compound & space group & system & method & remark & result & measured \\
\hline
WHfCSi & R3m & - & r2SCAN+rVV10 & doubtful & density of states within about 0.2 eV of the Fermi level 0.239 states/eV per atom & - \\
B1 indium mononitride & - & [110], [001] shear strain component = +0.75% & PET-OMat-S (machine-learned potential) & - & energy relative to the unstrained cell 0.294 meV/atom; shear stress 0.916 GPa & - \\
MgHfTa$_{2}$O$_{8}$ & P2 & - & DFT-PBEsol & without LO-TO splitting & top optical phonon 839 cm⁻¹ & - \\
Mo$_{2}$SbS$_{2}$ & P2$_{1}$/m & - & CHGNet 0.3.0 (machine-learned potential) & - & volume 19 Å³ per atom & volume = 18.68 Å³/atom (diffraction) \\